Simulation summary

DFT-PBEsol run on RhNiZnGa (F-43m), +1.2% biaxial strain in the (110) plane finished: V/N = 12.7 Å3/atom
optB88-vdW run on YCu (No. 63) finished: V/N = 21.6 Å3/atom
DFT-PBEsol run on alpha-quartz germanium(IV) oxide finished: V/N = 13.6 Å3/atom; vs measured: volume = 13.54 Å³/atom (298 K, diffraction)
DFT (r2SCAN) run on Ta12FeOs3 (No. 139) finished: V/N = 16.8 Å3/atom
DFT-PBEsol run on Sr2GeO2Te2 (C2/m), at 6 GPa finished: V/N = 20.5 Å3/atom
SevenNet-0 (machine-learned potential) run on Hf4MoGa (No. 124) finished: V/N = 20.7 Å3/atom
SevenNet-0 (machine-learned potential) run on MgCd2Zn2O5 (No. 1), (001) plane strained biaxially by -3% finished: V/N = 13.8 Å3/atom
rev-vdW-DF2 run on MoPt2Se5Te (No. 8), uniaxial strain ε = +0.75% along [010] finished: V/N = 23.0 Å3/atom